[GLLB-SC] Li6F5Br (space group P2/m), at 6 GPa: computed band gap E_g = 6.60 eV
[BLYP] CSi3 (space group P-4m2) (remark: doubtful: it includes the strain energy of another functional's geometry): formation enthalpy = 0.27 eV atom⁻¹
[PET-MAD-S 1.6 (machine-learned potential)] MoSiC2 (space group P-4m2) (remark: without LO-TO splitting): highest-frequency Γ mode without LO–TO splitting = 672 cm^-1
[DFT-r2SCAN] RbSn2P3O12 (space group R-3), -0.8% uniaxial strain along [0001]: effective mass of electrons = 0.52 m_e
[DFT-PBE] Hf3Zr6W4Ni (space group P63/mmc): cell length a = 8.749 Å, unit cell dimension c = 8.535 Å
[SCAN] As2S3, two-dimensional structure, uniaxial strain of -2% in the sheet plane, transverse to the shortest primitive vector: CBM depth below vacuum = 3.73 eV
[GFN1-xTB (tight binding)] SiGe (space group P3m1), +1.2% equibiaxial strain in (0001): strain energy E_s = 3.238 meV per atom, avg. in-plane stress (+ = tension) = 1.839 GPa
[optB88-vdW] Mn3SnN (space group R-3m), +2.4% equibiaxial strain in (0001): density of states N(E) averaged over approximately E_F ± 0.4 eV = 0.725 states/eV per atom, largest atomic spin magnetic moment = 2.668 μ_B [lab value: unstrained Mn3SnN (Pm-3m): ordered moment 2.5 μB (powder, for Mn, 250 K, neutron diffraction)]
[DFT-PBE] MgGeN2 (space group P3m1): second-order elastic constant C44 = 55.38 GPa
[DFT-r2SCAN] SrS2 (space group I4/mmm): mean atomic volume = 26.7 Å³/atom
[GW (G0W0 from PBEsol)] 4H diamond (C) (space group P63/mmc): computed band gap E_g = 5.78 eV [lab value: C (diamond, Fd-3m): band gap 5.5 eV (bulk)]
[DFT-r2SCAN] W3SnSe8 (space group Pmm2) (remark: doubtful: it includes the strain energy of another functional's geometry): formation enthalpy = -0.33 eV atom⁻¹